[r²SCAN] RhNb (space group Pmma, No. 51): net magnetic moment = 0.04 μB/atom
[HSE] CuPS₃ (space group P4₂/mnm, No. 136): calculated band gap = 2.24 eV; vs expt.: band gap = 2.2 eV (298 K, UV-vis diffuse reflectance)
[r2SCAN+U] Ti₃MnO₆ (space group C2/c, No. 15): density = 4.43 g/cm³, energy above competing phases = 29 meV/atom
[HSE] Cu₂BaLi₂P₂ (space group P6₃/mmc, No. 194): volume = 17.5 Å³/atom
[r2SCAN+rVV10] CdNa₂S₂ (space group P3₂21, No. 154): volume = 22.7 Å³/atom
[HSE] InCuGeSe₄ (space group I-4, No. 82): calculated least direct gap = 1.62 eV
[r2SCANh] MnBa₂O₃ (space group C222₁, No. 20): largest atomic moment = 3.77 μB, magnetisation = 0.00 T, lead of parallel spins over the best other order = -133 meV per magnetic atom
[r²SCAN] Na₂CoP₂O₇ (sodium cobalt pyrophosphate) (space group P4₂/mnm, No. 136): density = 3.02 g/cm³, energy above competing phases = 10 meV/atom, cohesive energy = 5.03 eV/atom
[HSE] LuO(OH) (lutetium oxyhydroxide) (space group Pca2₁, No. 29): calculated band gap = 6.05 eV
[r2SCAN+rVV10] SrLiSb (space group Pnma, No. 62): net magnetic moment = 0.00 μB/atom
[HSE] TiRaF₆ (space group Fm-3m, No. 225): net magnetic moment = 0.00 μB/atom
[GGA-PBE] orthorhombic cerium(III) vanadium(III) oxide: density = 6.62 g/cm³, energy above competing phases = 4 meV/atom, cohesive energy = 6.69 eV/atom, states at Fermi level = 0.75 per eV per atom; vs expt.: density = 6.69 g/cm³ (perovskite, from unit-cell volume)
[the Bethe-Salpeter equation (on r2SCAN's bands)] LiAs₅O₁₂ (space group P2₁/m, No. 11): binding energy of the lowest singlet exciton by the Bethe-Salpeter equation = 0.536 eV, height of the lowest singlet exciton above the lowest triplet = 519.4 meV
[r2SCAN+rVV10] MnYB (space group P4/nmm, No. 129) (remark: the magnetic order is undecided): net magnetic moment = 0.69 μB/atom
[r2SCAN+rVV10] TlLiSe (space group P6₃/mmc, No. 194): formation energy = -0.83 eV/atom
[DD-r2SCANH with spin-orbit coupling] Bi₂RbIF₆ (space group C2, No. 5): excess of the least direct gap over the band gap by DD-r2SCANH = 0.52 eV
[r²SCAN] CuCsO₂ (space group Cmcm, No. 63): volume = 21.9 Å³/atom; vs expt.: volume = 21.59 Å³/atom (diffraction)
[r²SCAN] Be2OF2 (space group I-4m2): density = 2.79 g/cm³, energy above competing phases = 66 meV/atom, cohesive energy = 5.67 eV/atom
[r2SCAN+U] PtMnO₄ (space group Fdd2, No. 43): formation energy = -1.27 eV/atom
[r²SCAN] Fe3RuSi4 (space group P4/mmm): calculated band gap = 0.00 eV
[r2SCAN+rVV10] Cs2SnO3 (space group Cmcm): net magnetic moment = 0.00 μB/atom
[r²SCAN] GaBaGe₅ (space group Cm, No. 8): net magnetic moment = 0.00 μB/atom
[RPBE against the same mixture] Si7B6O23 (space group Ima2), compare: mixture: energy in RPBE above the mixture of its competing phases = -1 meV per atom
[r²SCAN] BiCaLi (space group Pnma, No. 62): volume = 26.1 Å³/atom